Simulation summary

We ran GGA-PBEsol on FeSi-type OsSi (P213) (remark: without LO-TO splitting) and found that its highest-frequency Γ mode without LO–TO splitting is 478 cm-1.

When rhombohedral GaSc$_{2}$YN$_{4}$ (R3m, #160) is calculated with PET-MAD-S 1.6+D3(BJ) (machine-learned potential) (remark: without LO-TO splitting), the highest-frequency Γ mode without LO–TO splitting is 682 cm-1.

When WC-type niobium mononitride ((10-10) plane strained biaxially by -2.4%, remaining dimensions unchanged) is calculated with GGA-PBE (remark: without LO-TO splitting), the highest-frequency Γ mode without LO–TO splitting is 589 cm-1.

When trigonal ordered Mg$_{0.125}$Hg$_{0.125}$Zn$_{0.75}$S (P3m1, #156) is calculated with PET-MAD-S 1.6 (machine-learned potential) (remark: without LO-TO splitting), the highest-frequency Γ mode without LO–TO splitting is 404 cm-1.

We ran PET-MAD-S 1.6 (machine-learned potential) on cubic yttrium dialuminide (Fd-3m, #227) (remark: without LO-TO splitting) and found that its highest-frequency Γ mode without LO–TO splitting is 363 cm-1.

We ran SevenNet-0 (machine-learned potential) on tetragonal ordered Al$_{0.25}$Sc$_{0.5}$In$_{0.25}$N (P4/mmm, #123) (remark: without LO-TO splitting) and found that its highest-frequency Γ mode without LO–TO splitting is 537 cm-1.

When Mg6LuSc (P-6m2) is calculated with PET-OMAD-S (machine-learned potential) (remark: without LO-TO splitting), the highest-frequency Γ mode without LO–TO splitting is 251 cm-1.

We ran GGA-PBE on wurtzite-derived zinc silicon nitride (biaxially strained by -1% in the (010) plane) (remark: without LO-TO splitting) and found that its highest-frequency Γ mode without LO–TO splitting is 924 cm-1.

When cubic AlAgLi$_{2}$ (F-43m, #216) is calculated with PET-OMat-S (machine-learned potential) (remark: without LO-TO splitting), the highest-frequency Γ mode without LO–TO splitting is 383 cm-1.

We ran PET-OMAD-S+D3(BJ) (machine-learned potential) on tetragonal Cd$_{2}$RbAsSe (I-4m2, #119) (remark: without LO-TO splitting) and found that its highest-frequency Γ mode without LO–TO splitting is 216 cm-1.

When rock-salt TiN (Fm-3m) is calculated with r²SCAN (remark: without LO-TO splitting), the highest-frequency Γ mode without LO–TO splitting is 525 cm-1.

We ran PET-MAD-S 1.6 (machine-learned potential) on monoclinic TiSi$_{2}$O$_{6}$ (C2, #5) (biaxially strained by +1.5% in the (001) plane) (remark: without LO-TO splitting) and found that its highest-frequency Γ mode without LO–TO splitting is 1063 cm-1.

When monoclinic VZr$_{2}$HfN$_{4}$ (C2/m, #12) is calculated with PET-OMat-S (machine-learned potential) (remark: without LO-TO splitting), the highest-frequency Γ mode without LO–TO splitting is 596 cm-1.

We ran GGA-PBE on tetragonal NiPt$_{2}$Ru (P4/mmm, #123) (-1.2% uniaxial strain parallel to [110]) (remark: without LO-TO splitting) and found that its highest-frequency Γ mode without LO–TO splitting is 211 cm-1.

When hcp elemental silver (P6$_{3}$/mmc, #194) (-0.5% uniaxial strain parallel to [0001]) is calculated with PET-OMAD-S (machine-learned potential) (remark: without LO-TO splitting), the highest-frequency Γ mode without LO–TO splitting is 171 cm-1.

We ran PET-MAD-S 1.6 (machine-learned potential) on hexagonal InLiC$_{12}$ (P6/mmm, #191) (remark: without LO-TO splitting) and found that its highest-frequency Γ mode without LO–TO splitting is 1262 cm-1.

We ran PET-OMAD-S (machine-learned potential) on rhombohedral In$_{3}$BP$_{4}$ (R3m, #160) (remark: without LO-TO splitting) and found that its highest-frequency Γ mode without LO–TO splitting is 697 cm-1.

When hexagonal Ru$_{3}$GdSi$_{2}$ (P6/mmm, #191) is calculated with MACE-MPA-0 (machine-learned potential) (remark: without LO-TO splitting), the highest-frequency Γ mode without LO–TO splitting is 393 cm-1.

We ran GGA-PBEsol on YbMg2Sb2 (#164) (biaxially strained by +1.5% in the (0001) plane, cell otherwise fixed) (remark: without LO-TO splitting) and found that its highest-frequency Γ mode without LO–TO splitting is 230 cm-1.

Experiment gives unstrained SiO2 (rutile (stishovite), P42/mnm) a highest zone-centre phonon of 967 cm⁻¹ (Raman scattering). When orthorhombic tridymite (SiO2) (C2221) (-1.2% uniaxial strain along [100]) is calculated with GGA-PBE (remark: without LO-TO splitting), the highest-frequency Γ mode without LO–TO splitting is 1220 cm-1.

When InGaSb2 (P3m1) is calculated with PET-OMat-S (machine-learned potential) (remark: without LO-TO splitting), the highest-frequency Γ mode without LO–TO splitting is 189 cm-1.

We ran r²SCAN on hcp palladium (P6$_{3}$/mmc, #194) (remark: without LO-TO splitting) and found that its highest-frequency Γ mode without LO–TO splitting is 213 cm-1.

We ran SevenNet-0+D3(BJ) (machine-learned potential) on 1T-SnSe2 (P-3m1) (-1.5% biaxial strain in the (0001) plane) (remark: without LO-TO splitting) and found that its highest-frequency Γ mode without LO–TO splitting is 202 cm-1.

We ran PBEsol+D3(BJ) on rhombohedral NaICl$_{2}$ (R-3m, #166) (remark: without LO-TO splitting) and found that its highest-frequency Γ mode without LO–TO splitting is 265 cm-1.

As measured, Sb2Te3 (R-3m) has a highest zone-centre phonon of 165 cm⁻¹ (rhombohedral, Raman spectroscopy). When rhombohedral antimony tritelluride (R-3m, #166) is calculated with PBE+D3 (remark: without LO-TO splitting), the highest-frequency Γ mode without LO–TO splitting is 165 cm-1.

We ran GGA-PBEsol on CoAgAl2 (P4/mmm) (-3% biaxial strain in the (001) plane) (remark: without LO-TO splitting) and found that its highest-frequency Γ mode without LO–TO splitting is 338 cm-1.

As measured, HgTe (zinc blende, F-43m) has a highest zone-centre phonon of 116 cm⁻¹ (film, 1.5 K, resonant Raman scattering). We ran GGA-PBE on HgTe (P3221) (remark: without LO-TO splitting) and found that its highest-frequency Γ mode without LO–TO splitting is 168 cm-1.

When monoclinic Ni$_{3}$HfSi$_{3}$Ge (Pm, #6) is calculated with PET-OMat-S (machine-learned potential) (remark: without LO-TO splitting), the highest-frequency Γ mode without LO–TO splitting is 436 cm-1.

When monoclinic Al$_{8}$Cu$_{2}$PtRu (C2, #5) is calculated with SevenNet-l3i5 (machine-learned potential) (remark: without LO-TO splitting), the highest-frequency Γ mode without LO–TO splitting is 352 cm-1.

When tetragonal Al$_{2}$CuPt (P4mm, #99) is calculated with MACE-MPA-0 (machine-learned potential) (remark: without LO-TO splitting), the highest-frequency Γ mode without LO–TO splitting is 311 cm-1.

When NaCuAl2O4 (P-6m2) is calculated with SevenNet-l3i5 (machine-learned potential) (remark: without LO-TO splitting), the highest-frequency Γ mode without LO–TO splitting is 782 cm-1.

As measured, InAs (P63mc) has a highest zone-centre phonon of 217.2 cm⁻¹ (nanostructure, 78 K, Raman scattering). When wurtzite indium(III) arsenide (biaxially strained by -1.5% in the (0001) plane) is calculated with DFT-LDA (remark: without LO-TO splitting), the highest-frequency Γ mode without LO–TO splitting is 223 cm-1.